{"compound": "Si2CGe", "space_group": "Fmm2", "system": "-0.8% [001] uniaxial strain", "method": "MACE-MPA-0 (machine-learned potential)", "remark": "without LO-TO splitting", "highest phonon wavenumber at q = 0 (without LO–TO splitting) [1/cm]": 480}
{"compound": "Hf2Zr2CN3", "space_group": "P3m1", "method": "GGA-PBEsol", "remark": "without LO-TO splitting", "highest phonon wavenumber at q = 0 (without LO–TO splitting) [1/cm]": 690}
{"compound": "MgCdZn3O5", "space_group": "Imm2", "method": "r²SCAN", "remark": "without LO-TO splitting", "highest phonon wavenumber at q = 0 (without LO–TO splitting) [1/cm]": 604}
{"compound": "H5NBr2", "space_group": "Imm2", "method": "PET-OMAD-S+D3(BJ) (machine-learned potential)", "remark": "without LO-TO splitting", "highest phonon wavenumber at q = 0 (without LO–TO splitting) [1/cm]": 3131}
{"compound": "CdZn3SSe3", "space_group": "P3m1", "method": "MACE-MPA-0 (machine-learned potential)", "remark": "without LO-TO splitting", "highest phonon wavenumber at q = 0 (without LO–TO splitting) [1/cm]": 294}
{"compound": "Cs2PbCl2At2", "space_group": "I4/mmm", "system": "at 3 GPa", "method": "PET-MAD-S 1.6 (machine-learned potential)", "remark": "without LO-TO splitting", "highest phonon wavenumber at q = 0 (without LO–TO splitting) [1/cm]": 199}
{"compound": "KRb3Sr4Bi4", "space_group": "I4mm", "system": "+1.2% biaxial strain in the (001) plane", "method": "SevenNet-0+D3(BJ) (machine-learned potential)", "remark": "doubtful: it relaxed to a cell whose proportions differ from the given one's by over 8%; without LO-TO splitting", "highest phonon wavenumber at q = 0 (without LO–TO splitting) [1/cm]": 110}
{"compound": "AgIn3Sb2Te2", "space_group": "P-4m2", "system": "+3% biaxial strain in the (001) plane, other dimensions held", "method": "PET-OMAD-S+D3(BJ) (machine-learned potential)", "remark": "without LO-TO splitting", "highest phonon wavenumber at q = 0 (without LO–TO splitting) [1/cm]": 173}
{"compound": "TaCu3", "space_group": "P-6m2", "method": "MACE-MPA-0 (machine-learned potential)", "remark": "without LO-TO splitting", "highest phonon wavenumber at q = 0 (without LO–TO splitting) [1/cm]": 202}
{"compound": "Au2AgIn2Sn", "space_group": "P-4m2", "method": "r²SCAN", "remark": "without LO-TO splitting", "highest phonon wavenumber at q = 0 (without LO–TO splitting) [1/cm]": 148}
{"compound": "Mn4CoPd", "space_group": "P4/mmm", "method": "MACE-MPA-0 (machine-learned potential)", "remark": "without LO-TO splitting", "highest phonon wavenumber at q = 0 (without LO–TO splitting) [1/cm]": 192}
{"compound": "Ta2Se", "space_group": "P4/nmm", "system": "-2.4% [110] uniaxial strain, lateral dimensions fixed", "method": "rVV10", "remark": "without LO-TO splitting", "highest phonon wavenumber at q = 0 (without LO–TO splitting) [1/cm]": 203}
{"compound": "Mg2CoZn2Hg", "space_group": "C2/m", "method": "PET-OMat-S (machine-learned potential)", "remark": "without LO-TO splitting", "highest phonon wavenumber at q = 0 (without LO–TO splitting) [1/cm]": 276}
{"compound": "galena (PbS)", "system": "-1% biaxial strain parallel to (111)", "method": "r²SCAN", "remark": "without LO-TO splitting", "highest phonon wavenumber at q = 0 (without LO–TO splitting) [1/cm]": 57, "experiment": "unstrained PbS (Fm-3m): highest zone-centre phonon = 65 cm⁻¹ (at 300 K)"}
{"compound": "Ca2MgS3", "space_group": "P-3m1", "method": "GGA-PBEsol", "remark": "without LO-TO splitting", "highest phonon wavenumber at q = 0 (without LO–TO splitting) [1/cm]": 342}
{"compound": "ordered Ge0.5Si2.5C", "space_group": "Amm2", "system": "at 1.5 GPa", "method": "GFN1-xTB (tight binding)", "remark": "without LO-TO splitting", "highest phonon wavenumber at q = 0 (without LO–TO splitting) [1/cm]": 533}
{"compound": "TaWMo4", "space_group": "Cmmm", "method": "EAM (force field)", "remark": "without LO-TO splitting", "highest phonon wavenumber at q = 0 (without LO–TO splitting) [1/cm]": 269}
{"compound": "Mn2SnS4", "space_group": "Cmmm", "system": "+2.25% shear, axes [010] and [100]", "method": "r²SCAN", "remark": "without LO-TO splitting", "highest phonon wavenumber at q = 0 (without LO–TO splitting) [1/cm]": 307}
{"compound": "ordered Mg0.5Hg0.5O", "space_group": "R-3m", "method": "DFT-LDA", "remark": "without LO-TO splitting", "highest phonon wavenumber at q = 0 (without LO–TO splitting) [1/cm]": 684}
{"compound": "Au2Cu2In", "space_group": "C2/m", "method": "SevenNet-l3i5 (machine-learned potential)", "remark": "without LO-TO splitting", "highest phonon wavenumber at q = 0 (without LO–TO splitting) [1/cm]": 152}
{"compound": "Ti2AlN MAX phase", "system": "+1% [1-100] uniaxial strain", "method": "HSE", "remark": "without LO-TO splitting", "highest phonon wavenumber at q = 0 (without LO–TO splitting) [1/cm]": 618}
{"compound": "cubic ThO2", "system": "-2.25% [111] uniaxial strain", "method": "GGA-PBEsol", "remark": "without LO-TO splitting", "highest phonon wavenumber at q = 0 (without LO–TO splitting) [1/cm]": 461, "experiment": "unstrained ThO2 (Fm-3m): highest zone-centre phonon = 465.7 cm⁻¹ (Raman)"}
{"compound": "MgHgZn2S4", "space_group": "R3m", "system": "-2.4% biaxial strain parallel to (0001)", "method": "PET-MAD-S 1.6+D3(BJ) (machine-learned potential)", "remark": "without LO-TO splitting", "highest phonon wavenumber at q = 0 (without LO–TO splitting) [1/cm]": 404}
{"compound": "ScInAl2N4", "space_group": "P-4m2", "system": "at 2.5 GPa", "method": "SevenNet-0 (machine-learned potential)", "remark": "without LO-TO splitting", "highest phonon wavenumber at q = 0 (without LO–TO splitting) [1/cm]": 714}
{"compound": "moganite (SiO2)", "space_group": "C2/c", "system": "+1.5% biaxial strain parallel to (010)", "method": "GGA-PBEsol", "remark": "without LO-TO splitting", "highest phonon wavenumber at q = 0 (without LO–TO splitting) [1/cm]": 1175, "experiment": "unstrained SiO2 (rutile (stishovite), P42/mnm): highest zone-centre phonon = 967 cm⁻¹ (Raman scattering)"}
{"compound": "NiAu3", "space_group": "P4/mmm", "system": "-3% biaxial strain parallel to (001)", "method": "r²SCAN", "remark": "without LO-TO splitting", "highest phonon wavenumber at q = 0 (without LO–TO splitting) [1/cm]": 216}
{"compound": "Li2SiTeO6", "space_group": "R3", "method": "SevenNet-0 (machine-learned potential)", "remark": "without LO-TO splitting", "highest phonon wavenumber at q = 0 (without LO–TO splitting) [1/cm]": 678}
{"compound": "Cu4AlGaS6", "space_group": "Cm", "system": "+2.4% (001) biaxial strain, out-of-plane dimension fixed", "method": "r²SCAN", "remark": "without LO-TO splitting", "highest phonon wavenumber at q = 0 (without LO–TO splitting) [1/cm]": 415}
{"compound": "InAl4As2Sb3", "space_group": "Cm", "system": "+2% [010] uniaxial strain", "method": "r²SCAN", "remark": "without LO-TO splitting", "highest phonon wavenumber at q = 0 (without LO–TO splitting) [1/cm]": 339}
{"compound": "Na2TlInBr4", "space_group": "P2/m", "method": "r²SCAN", "remark": "without LO-TO splitting", "highest phonon wavenumber at q = 0 (without LO–TO splitting) [1/cm]": 152}
{"compound": "AuAlS2", "space_group": "C2/c", "method": "GGA-PBEsol", "remark": "without LO-TO splitting", "highest phonon wavenumber at q = 0 (without LO–TO splitting) [1/cm]": 452}
{"compound": "Sc2Co3Ga", "space_group": "R-3m", "system": "+0.5% [1-100] uniaxial strain", "method": "r²SCAN", "remark": "without LO-TO splitting", "highest phonon wavenumber at q = 0 (without LO–TO splitting) [1/cm]": 342}